Calculated properties

r2SCAN gives Mg1 Pb1 S1 Se1 [R-3m] an orientationally averaged effective hole mass (harmonic average) of 0.287 m₀.
PBEsol gives indium disilicate (In2Si2O7) [C2/m] (+1.6% uniaxial strain along [001], other dimensions held) (remark: doubtful) an orientationally averaged effective hole mass (harmonic average) of 2.017 m₀.
r2SCAN predicts that Ni1 O6 Se1 Sr1 [P312] has an orientationally averaged effective hole mass (harmonic average) of 2.823 m₀, a G_Hill of 60.36 GPa, a Hill-averaged Young's modulus of 155.3 GPa, a C11 of 260.1 GPa and a C12 of 100.8 GPa.
AM05 gives silver indium selenide (AgInSe2) [P42/m] an orientationally averaged effective hole mass (harmonic average) of 0.867 m₀, a G_Hill of 3.48 GPa, a Hill-averaged Young's modulus of 8.80 GPa, a C11 of 8.89 GPa and a C12 of 1.36 GPa.
rVV10 predicts that C6H3Cl3 [C2/c] (at 3 GPa) has an orientationally averaged effective hole mass (harmonic average) of 1.436 m₀.
r2SCAN gives Al1 Nb1 O7 Sc2 [C2/m] (C2/m order with 100% unlike pairs) (remark: doubtful) an orientationally averaged effective hole mass (harmonic average) of 4.197 m₀.
LDA predicts that K1 La1 O6 Ti2 [Amm2] (remark: doubtful) has an orientationally averaged effective hole mass (harmonic average) of 1.137 m₀.
PBEsol+D3(BJ) gives GaAlPAs [P3m1] (-1.5% biaxial strain in the (0001) plane) an orientationally averaged effective hole mass (harmonic average) of 0.213 m₀, an E(ε) − E(0) of 5.911 meV atom⁻¹ and an avg. in-plane stress (+ = tension) of -2.960 GPa.
PBEsol predicts that CaCu2Se2 [P-3m1] has an orientationally averaged effective hole mass (harmonic average) of 0.226 m₀, a C11 of 124.3 GPa, a C12 of 51.62 GPa, a C13 of 45.69 GPa and a C33 of 120.9 GPa.
PBEsol gives tristrontium aluminate (Sr3Al2O6) [I4/mmm] (-2.4% biaxial strain in the (100) plane) an orientationally averaged effective hole mass (harmonic average) of 1.061 m₀, an E(ε) − E(0) of 9.356 meV atom⁻¹ and an avg. in-plane stress (+ = tension) of -5.037 GPa.
rVV10 gives C2H4O2SSe [Pc] (-2% uniaxial strain along [010]) an orientationally averaged effective hole mass (harmonic average) of 1.550 m₀, an E(ε) − E(0) of 0.328 meV atom⁻¹ and a uniaxial stress σ (positive in tension) of -0.459 GPa.
r2SCAN predicts that O6 Sn1 V2 [C2/c] has an orientationally averaged effective hole mass (harmonic average) of 0.368 m₀.
r2SCAN predicts that layered LiCrO2 [R-3m] (+1.6% uniaxial strain along [0001], other dimensions held) (remark: not the ground state) has an orientationally averaged effective hole mass (harmonic average) of 3.590 m₀, a maximum site-projected spin moment of 2.873 μB, an E(ε) − E(0) of 1.235 meV atom⁻¹ and a uniaxial stress σ (positive in tension) of 3.347 GPa. As measured, unstrained LiCrO2 (R-3m) has an ordered moment of 2.68 μB (for Cr, neutron diffraction).
r2SCAN gives wurtzite magnesium telluride (-3% uniaxial strain along [11-20]) an orientationally averaged effective hole mass (harmonic average) of 0.555 m₀, an E(ε) − E(0) of 3.766 meV atom⁻¹ and a uniaxial stress σ (positive in tension) of -1.208 GPa.
r2SCAN+D3(BJ) gives Cl1 H1 S1 Ti1 [R3m] (+0.8% biaxial strain in the (0001) plane) an orientationally averaged effective hole mass (harmonic average) of 1.146 m₀, an E(ε) − E(0) of 1.412 meV atom⁻¹ and an avg. in-plane stress (+ = tension) of 1.915 GPa.
PBEsol gives Cd2 In1 Li1 Se4 [I-42m] an orientationally averaged effective hole mass (harmonic average) of 0.303 m₀, a G_Hill of 14.08 GPa, a Hill-averaged Young's modulus of 37.88 GPa, a C11 of 50.75 GPa and a C12 of 34.48 GPa.